formula & symmetry & case & theory & remark & result & experiment \\
\hline
monoclinic Ti3ZrSe8 & Cm & - & DFT (PBEsol) & - & B0 70 GPa & - \\
trigonal AlGa4InN6 & P3m1 & - & DFT (r2SCAN) & - & hole conductivity effective mass (directional harmonic mean) 0.654 mₑ & - \\
orthorhombic In2Rh & Cmc21 & uniaxial strain ε = +3% along [001] & MACE-MPA-0 (machine-learned potential) & - & energy relative to the unstrained structure 2.923 meV per atom; uniaxial stress σ (positive in tension) 1.329 GPa & - \\
orthorhombic In2AlCo4Ge & Pmmm & - & r2SCAN+rVV10 & - & heat of formation 0.03 eV per atom & - \\
Sc3CoNi2 & P4/mmm & - & DFT (PBEsol) & - & lowest zone-center optical phonon frequency (negative if imaginary) 102.1 cm⁻¹ & - \\
HBr phase III & Cmc21 & external pressure of 0.5 GPa & vdW-DF-cx & - & mean atomic volume 20.2 Å³/atom & HBr (Cmc21) at ambient pressure: volume = 23.36 Å³/atom (diffraction) \\
tetragonal Ag2AuZr & I-4m2 & - & DFT (PBEsol) & - & bulk resistivity × MFP, directional mean 11.56 10⁻¹⁶ Ω m²; ρλ figure of merit for basal-plane transport 10.23 10⁻¹⁶ Ω m²; product of resistivity and electron mean free path along the c direction 15.63 10⁻¹⁶ Ω m²; Poisson's ratio νH in the Hill approximation 0.398; speed of sound (longitudinal, polycrystalline) 3.943 km/s; isotropic aggregate VS 1.624 km/s & - \\
tetragonal ZnCd2MgS4 & P-42m & - & PBE0-1/3 & doubtful: it includes the strain energy of another functional's geometry & ΔH_mix relative to Mg3ZnS4 (P-43m) and Cd3ZnS4 (P-43m) 0.299 meV per atom & - \\
monoclinic AlPbAgTe3 & Cm & - & r2SCAN+rVV10 & - & average electron effective mass 0.40 mₑ & - \\
orthorhombic HfGe2 & Fddd & - & DFT (PBEsol) & - & density of states within about 0.2 eV of the Fermi energy 0.321 states/eV per atom & - \\
tetragonal AgCaSiGe2 & I4mm & - & AM05 & - & heat of formation -0.25 eV per atom & - \\
orthorhombic AgRbCsSb & Ama2 & - & DFT (r2SCAN) & without LO-TO splitting & ω_max(Γ) 186 cm⁻¹ & - \\
rhombohedral Au3Ba & R-3m & - & SOGGA11 & - & density of states within about 0.2 eV of the Fermi energy 0.334 states/eV per atom & - \\
monoclinic GaBiS3 & P21/m & - & DFT (r2SCAN) & doubtful: two programs disagree under PBEsol & mean atomic volume 26.6 Å³/atom & - \\
cubic GaRhV6 & Pm-3 & - & DFT (LDA) & - & density of states within about 0.2 eV of the Fermi energy 1.093 states/eV per atom & - \\
orthorhombic HfSc2N & Immm & - & hybrid DFT (HSE06) & without LO-TO splitting & ω_max(Γ) 510 cm⁻¹ & - \\
BaMn2Sb2O & P4/mmm & on the lattice of BaMn2As2O & AM05+U+SOC & - & calculated VBM–CBM gap 0.00 eV & - \\
Cd4ZnS3Se2 & R3m & - & DFT (r2SCAN) & - & hole conductivity effective mass (directional harmonic mean) 0.394 mₑ & - \\
orthorhombic Al3ZrHf2 & Cmmm & - & hybrid DFT (HSE06) & - & B0 113 GPa & - \\
rhombohedral Sc2Se3 & R-3c & - & optB86b-vdW & - & mean atomic volume 24.0 Å³/atom & - \\
tetragonal Ga2AgGe & P4/mmm & - & MS-B86bl & - & density of states within about 0.2 eV of the Fermi energy 0.364 states/eV per atom & - \\
SrMgScPt2 & I-4m2 & - & DFT (PBEsol) & - & lowest zone-center optical phonon frequency (negative if imaginary) 88.61 cm⁻¹ & - \\
B1 LiF & - & - & PET-MAD-S 1.6 (machine-learned potential) & - & mean atomic volume 8.0 Å³/atom & volume = 8.17 Å³/atom (diffraction) \\
3C-Ag & - & - & DFT (r2SCAN) & - & density of states within about 0.2 eV of the Fermi energy 0.257 states/eV per atom; mean Fermi speed 14.73 10⁵ m/s; Drude plasma energy ħω_p averaged over directions 9.341 eV; bulk resistivity × MFP, directional mean 8.483 10⁻¹⁶ Ω m² & plasma energy = 9 eV \\